According to CHGNet 0.3.0 (machine-learned potential), IrCoNiSi6 (Imm2) has an atomic volume of 14 Å3/atom.

According to r2SCAN, rock-salt ZrN (No. 225) has an atomic volume of 12 Å3/atom. When ZrN (Fm-3m) is measured, the volume is 11.99 Å³/atom (diffraction).

According to LDA, the point defect Hg_Al (next to 6 Al and 6 W) in Al2 C2 Hf1 W3 (No. 156) (1 in every 8 substituted) has a lattice parameter a of 3.044 angstrom, a lattice constant c of 13.65 angstrom, an average distance from the impurity site to the 12 nearest atoms of 2.937 angstrom and a volumetric strain based on volume per atom of 1.253 %.

According to LDA, a (110)-oriented Cu1 Ti1 surface (No. 123) (9.3-Å-thick slab) has a mean nearest-neighbor separation of 2.558 angstrom, a z_max − z_min of the slab's atomic positions of 7.420 angstrom and a shortest interatomic distance of 2.500 angstrom.

At the HSE06 level, an isolated sheet of 2H-SnS2 (3 ML) shows a theoretical electronic band gap of 2.3 eV. As measured, SnS2 (P-3m1) has a band gap of 2.27 eV (monolayer).

At the r2SCAN level, Ta3WMo2 (Amm2) shows a DOS within ~0.4 eV of EF of 0.672 states/eV per atom.

According to PBE, the point defect In_Si (next to 4 Si) in C1 Si6 Sn1 (No. 111) (4.17% In doping) has a lattice constant c of 5.282 angstrom, an average distance from the impurity site to the 4 nearest atoms of 2.595 angstrom and a volumetric strain based on volume per atom of 1.604 %.

At the BLYP level, the point defect Bi_V in rutile VO2 (No. 136) (1 in every 8 substituted) shows a DOS within ~0.4 eV of EF of 0.416 states/eV per atom, a spin polarization near EF of 81.17 %, a M_tot per cell of 6 Bohr magnetons and a largest on-site spin moment of 1.029 Bohr magnetons.

According to PBE+D3(BJ), a (001) film of Cu (about 7 Å thick, with Sb for the outermost Cu) has a DOS within ~0.2 eV of EF of 0.291 states/eV per atom.

At the revPBE+D3(BJ) level, an isolated sheet of α-MgCl2 (2 ML) shows an electron affinity χ of 2.0 eV.

At the LDA level, a (001)-oriented Al3 Cu2 Ni2 surface (No. 12) (17.6-Å-thick slab) (remark: doubtful: it includes the strain energy of another functional's geometry) shows an E_surf of 2.1 J/m2.

At the PBEsol level, beta-ZrSi shows a formation energy per atom of -1.0 eV atom⁻¹. As measured, ZrSi (FeB type, Pnma) has a formation enthalpy of -37 kcal/mol (298 K).